Computed values

formula; symmetry; case; functional; remark; result; observed
Co3 Cu1 Ni2; P4/mmm; -; DFT-r2SCAN; -; compression modulus 207 GPa; -
O9 Re2 Sm3; P-1; -; DFT-r2SCAN; -; V/N 13.0 A^3/atom; volume 12.95 Å³/atom (diffraction)
Mg1 O2 Ti1(0001) slab; P-6m2; -; DFT-r2SCAN; may be polar; surface energy per unit area 2.15 J m-2; -
As6 Eu1 Hf1 In16 Se36; P1; -; r2SCAN+rVV10; -; V/N 27.5 A^3/atom; -
Ca1 Nb2 O6; P21/c; -; DFT-r2SCAN; -; formation enthalpy -3.14 eV atom⁻¹; Ca1 Nb2 O6 (Pbcn): formation enthalpy -2675.2 kJ/mol (298 K)
B2 O6 Pb1 Zn1; P2/c; -; r2SCAN+rVV10; -; V/N 10.2 A^3/atom; -
Hf2Ru5Ga2; P-3m1; -; DFT-r2SCAN; -; compression modulus 214 GPa; -
Bi1 Ca16 F1 O31 Si7; Pm; -; PBE0; -; V/N 14.1 A^3/atom; -
Mn1 Na1 O4 Y1; Pbcm; -; DFT-r2SCAN; -; compression modulus 125 GPa; -
C2 O6 Pb1; P21/c; -; the RPA on the rivals' mixture (on r2SCAN's orbitals); -; E_RPA(compound) − E_RPA(competing phases) 132 meV per atom; -
As1 Co3 Ga1 Si1 Ta3; C2221; -; DFT-r2SCAN; -; "shear modulus G 115 GPa; Young modulus 290 GPa"; -
Ni3Pt5; P-3m1; (0001) surface, slab: large; DFT-r2SCAN; -; "H2O adsorption energy (r2SCAN) -0.34 eV; NH3 adsorption energy (r2SCAN) -1.08 eV; ΔEad(H2O) − ΔEad(NH3) from DFT with r²SCAN 0.74 eV"; -
Sr9Ir5O24; R-3c; -; DFT-r2SCAN; -; computed energy band gap 0.73 eV; -
TeSe2; C2; (201) surface; r2SCAN+rVV10; -; surface energy per unit area 0.28 J m-2; -
Ca9 Fe1 Ni8 O18; C2/m; -; r2SCAN+U; -; compression modulus 154 GPa; -
O5 Sr2 Zn3; Immm; -; DFT-r2SCAN; -; "shear modulus G 58 GPa; Young modulus 150 GPa"; -
Bi1 K2 O6 Pa1; Fm-3m; -; DFT-PBEsol; -; "crystallographic density Dx 6.61 g cm⁻³; formation energy ΔEcp relative to the most competing phases -10 meV per atom"; -
Ba7 Bi3 K1 Se3; R3; -; r2SCAN+rVV10; -; formation enthalpy -1.59 eV atom⁻¹; -
S2 Tl1 Y1; R-3m; -; HSE06+D3; -; formation enthalpy -1.71 eV atom⁻¹; -
2H-MoTe2; P63/mmc; -; optB86b-vdW; -; formation enthalpy -0.25 eV atom⁻¹; MoTe2 (P21/m): formation enthalpy -84 kJ/mol (powder, 298.15 K, quoted from O'Hare and Hope)
As1 Be3 Li1 Te3 Zn1; P3m1; -; DFT-r2SCAN; -; computed energy band gap 1.81 eV; -
Cd1 Pt3; Pm-3m; -; DFT-r2SCAN; -; "crystallographic density Dx 18.05 g cm⁻³; formation energy ΔEcp relative to the most competing phases -8 meV per atom; cohesive energy Ec 4.77 eV atom⁻¹; electronic DOS g(EF) 0.99 per eV per atom"; -
Ac5 Ba1 Te8; I-4; neutral Te monovacancy; r2SCAN+rVV10; -; M_tot(with vacancy) − M_tot(pristine) 0.00 Bohr magnetons; -
Bi1 H2 Li1 O4; C2/m; -; DFT-HSE06; -; computed smallest valence-to-conduction band separation at the same k-point 2.99 eV; -
PtThTe; P4/nmm; -; r2SCAN+rVV10; -; net magnetic moment μ 0.00 μB per atom; -
Be1 Ni2 V1(1 0 1) slab; P4/mmm; nonmagnetic calculation; DFT-r2SCAN; -; surface energy per unit area 2.94 J m-2; -
As2 B1 Fe4; I4/mcm; -; DFT-r2SCAN; -; "shear modulus G 65 GPa; Young modulus 165 GPa"; -
La2SiO4Te; Pbcm; -; r2SCAN+rVV10; -; "shear modulus G 51 GPa; Young modulus 132 GPa"; -
La; P4/mmm; -; r2SCAN+rVV10; -; "crystallographic density Dx 6.19 g cm⁻³; formation energy ΔEcp relative to the most competing phases 48 meV per atom; cohesive energy Ec 4.18 eV atom⁻¹; electronic DOS g(EF) 1.25 per eV per atom"; "La (P63/mmc): cohesive energy 431 kJ/mol, or 4.467 eV per atom (atomisation enthalpy); La (double hexagonal, P63/mmc): density 6.166 g/cm³ (298 K)"
LiScHf2S6; P-31m; neutral S vacancy; DFT-r2SCAN; -; M_tot(with vacancy) − M_tot(pristine) 1.13 Bohr magnetons; -
La2 Mo6 S9; P-1; -; DFT-r2SCAN; -; compression modulus 70 GPa; -
Zn2Sn2SbP3; C2; -; r2SCAN+rVV10; -; "crystallographic density Dx 4.98 g cm⁻³; formation energy ΔEcp relative to the most competing phases 32 meV per atom; cohesive energy Ec 3.14 eV atom⁻¹"; -